Within r²SCAN, the monoclinic Al₅Cu₄Au(0 1 0) surface (#8) (4.1 Å film) is found to have a work function Φ of 4.7 eV.
Within r²SCAN, the (100) surface of Ir2B3 (C2/m) (15.7 Å film) is found to have a work function Φ of 5.4 eV.
Experiment gives CdS (P63mc) a work function of 4.7 eV. the NaCl-type cadmium sulphide(1 1 0) surface (17.2 Å film) was studied in GGA-PBE, where its work function Φ equals 5.0 eV.
Within GGA-PBE, the cubic CoHfSi(1 1 0) surface (#216) (8.2 Å film) is found to have a work function Φ of 3.8 eV.
the cubic CoVSi(1 1 0) surface (#216) (7.7 Å film) was studied in r²SCAN, where its work function Φ equals 4.4 eV.
Within PBE+D3(BJ), the marcasite-type copper diselenide(1 1 0) surface (7.9 Å film) is found to have a work function Φ of 5.1 eV.
the orthorhombic iron diantimonide(0 0 1) surface (#58) (4.7 Å film) was studied in GGA-PBEsol (remark: doubtful), where its work function Φ equals 4.4 eV.
A (112̄0) slab of lithium metal (about 8 Å thick) was studied in DFT-LDA, where its work function Φ equals 3.0 eV.
Measurements on Al (Fm-3m) find a work function of 4.25 eV (clean surface in vacuum). the hcp aluminum(112̄0) surface (#194) (5.7 Å film) was studied in GGA-PBE, where its work function Φ equals 4.1 eV.
Within GGA-PBEsol, the orthorhombic SnCuMn₂(1 0 0) surface (#40) (6.4 Å film) is found to have a work function Φ of 4.5 eV.
Within r²SCAN, the orthorhombic Si₃C(1 1 0) surface (#44) (9.7 Å film) is found to have a work function Φ of 4.7 eV.
Measurements on NiAl (CsCl structure (B2), Pm-3m) find a work function of 4.81 eV ((110) face, photoemission low-energy cutoff). The (001) surface of NiAl (P213) (6.9 Å film) was studied in GGA-PBE, where its work function Φ equals 4.4 eV.
Measurements on Bi (R-3m) find a work function of 4.4 eV (average of many determinations). The (0001) surface of rhombohedral Bi (R-3m) (7.7 Å film) was studied in DFT-LDA, where its work function Φ equals 4.4 eV.
the orthorhombic Al₂CuMg(0 0 1) surface (#63) (7.0 Å film) was studied in GGA-PBEsol, where its work function Φ equals 4.0 eV.
the rhombohedral Bi₂SnZn(112̄0) surface (#160) (6.9 Å film) was studied in PBE+D3(BJ), where its work function Φ equals 4.3 eV.
the Cu3Au-type Zn₃Ti(1 1 1) surface (4.5 Å film) was studied in GGA-PBEsol, where its work function Φ equals 4.5 eV.